Simulation summary

formula  space group  system  theory  result  experiment
Ba3TiSn2O9  P-3m1  -  PBEsol  shear modulus (Hill average) 101.1 GPa; Young's modulus (Hill average) 250.7 GPa; elastic constant C11 296.8 GPa; elastic constant C12 94.13 GPa; elastic constant C13 92.04 GPa  -
tellurium(IV) oxide  Fdd2  shear strain of +3% between the [100] and [010] directions  r2SCAN  energy relative to the unstrained cell 4.907 meV/atom; shear stress 3.311 GPa  -
2H-copper aluminum dioxide  P63/mmc  (11-20) in-plane biaxial strain of -2%  HSE06  calculated smallest direct gap 3.916 eV  -
Au2AgSn2  P3m1  -  PBEsol  volume 21.7 Å³ per atom  -
AuCd2GaTe4  I-42m  -  PBEsol  volume 31.7 Å³ per atom  -
HfW2C2  Immm  lattice parameters set to TiW2C2 values  r2SCAN  mean distance to the nearest neighbour 2.092 Å; mean distance from the Hf site to its 4 nearest neighbours 2.176 Å  -
MoPt2  Immm  uniaxial [100] strain of -0.5%  HSE06  volume 14.9 Å³ per atom  unstrained MoPt2 (Immm): volume 14.77 Å³/atom (diffraction)
TiPd3  I4/mmm  -  LDA  volume 14.2 Å³ per atom  TiPd3 (Pm-3m): volume 13.94 Å³/atom (diffraction)
V2MoP3  R32  -  r2SCAN  energy of formation -0.81 eV per atom  -
Sr2Y2CuAgSe6  Amm2  -  HSE06  density 5.486 g/cm³; mean distance to the nearest neighbour 2.688 Å; lattice constant a 10.66 Å; lattice constant b 4.135 Å; lattice constant c 13.71 Å; mean distance from the Cu site to its 4 nearest neighbours 2.485 Å  -
TiRhAl2  P-6m2  -  LDA (VWN)  density of states within about 0.2 eV of the Fermi level 0.829 states/eV per atom; mean Fermi velocity 3.309 10⁵ m/s  -
Nb2RuCu  P4/mmm  -  PBEsol+DMFT  largest lasting moment of a d shell in the paramagnet 0.108 μB; largest instantaneous moment of a d shell 1.734 μB; mass enhancement of the quasiparticles 1.128  -